MnSe (P4/nmm) by r²SCAN with spin–orbit coupling -> Mn orbital magnetic moment (spin quantization axis along c) 0.021 Bohr magnetons, orbital magnetic moment of manganese with spins along the a axis 0.014 Bohr magnetons
intermetallic La$_3$Au$_2$Sn$_4$ (C2/m, no. 12) by r²SCAN -> V$_{zz}$(Au) 22.5 ×10²¹ V/m², asymmetry parameter η of the Au EFG tensor 0.36, abs(C$_Q$) for Au 298 MHz, highest-frequency Au NQR line 152 MHz
calcium chromium carbide CaCr$_4$C$_4$ (I4/m, no. 87) by r²SCAN with spin–orbit coupling -> orbital magnetic moment of chromium with spins along the a axis 0.006 Bohr magnetons
potassium lithium copper fluoride K$_3$LiCu$_2$F$_9$ (P-3m1, no. 164) by r²SCAN shifted to the HSE06 gap -> refractive index at 589 nm 1.68
barium gallium tin arsenide Ba$_2$GaSnAs (P2$_1$/m, no. 11), CB electrons by r²SCAN with spin–orbit coupling (remark: The undoped crystal's own electrons and holes change the coefficient by 10 μV/K or more up to 10¹⁹ per cm³ at 300 K, up to 10²⁰ at 600 K and up to 10²⁰ at 900 K, and the second set's often at heavier doping and lower temperature too. Those values, of which some even have their sign reversed, hang on the gap, and on giving electrons and holes the same relaxation time. r2SCAN usually makes a gap too narrow. HSE06 gives these bands a gap of 0.22 eV) -> thermoelectric power at 300 K and a carrier density of 1e+18 cm⁻³ 16 μV K⁻¹
intermetallic ScFe$_4$Zn$_8$ (I4/mmm, no. 139) by r²SCAN with spin–orbit coupling -> Fe orbital magnetic moment (spin quantization axis along c) 0.055 Bohr magnetons, orbital magnetic moment of iron with spins along the a axis 0.057 Bohr magnetons
Cs2RbAu3Bi2 (R-3m), 197Au Mössbauer spectrum by r²SCAN+rVV10 -> gold quadrupole splitting Δ -4.25 mm/s, V$_{zz}$(Au) -39.7 ×10²¹ V/m², asymmetry parameter η of the Au EFG tensor 0.25
rhombohedral ZnGeO$_3$(0001) on top of cubic PbSe(111) by r²SCAN+rVV10 with HSE06 band edges (remark: this method missed its lab check) -> conduction band step from PbSe to ZnGeO$_3$ 0.77 eV
intermetallic Ti$_6$Co$_5$Rh (Immm, no. 71) by r²SCAN with spin–orbit coupling -> Rh orbital magnetic moment (spin quantization axis along c) 0.014 Bohr magnetons, μ$_{orb}$ of Rh (spins ∥ b) 0.013 Bohr magnetons
beta-K2Te2 (P63/mmc), electrons by HSE06 with spin–orbit coupling -> thermoelectric power at 300 K and a carrier density of 1e+21 cm⁻³ -29 μV K⁻¹
silver antimonate (AgSbO$_3$) (Fd-3m, no. 227), on the r2SCAN structure by G0W0 from PBE -> theoretical smallest direct gap 2.37 eV [experiment: band gap 2.3 eV (powder, spectroscopic ellipsometry)]
emplectite BiCuS$_2$(001) on top of orthorhombic YCuS$_2$(100) by r²SCAN+rVV10 with HSE06 band edges (remark: this method missed its lab check) -> valence band step from YCuS$_2$ to BiCuS$_2$ 0.24 eV
intermetallic CrPd$_5$Cu$_4$ (P4/mmm, no. 123) by r²SCAN with spin–orbit coupling -> Cr orbital magnetic moment (spin quantization axis along c) 0.004 Bohr magnetons, orbital magnetic moment of chromium with spins along the a axis 0.011 Bohr magnetons
indium iridium selenide InIrSe$_3$ (R-3, no. 148) by r²SCAN -> V$_{zz}$(Ir) 3.39 ×10²¹ V/m², asymmetry parameter η of the Ir EFG tensor 0.00
bismuth gallium oxide Bi$_3$Ga$_5$O$_{12}$ (Ia-3d, no. 230), substitutional vanadium on the Ga site, site 24d at 0.38 0 0.25 by r²SCAN with HSE06 band edges (remark: further charges may be stable) -> ΔE$_b$ (classical, nonradiative hole capture, q = +1) 0.52 eV
KHC$_3$O$_2$ (P2$_1$/c, no. 14), at 300 K by r²SCAN -> heat-capacity-weighted anharmonic linewidth-to-frequency ratio in percent 3.3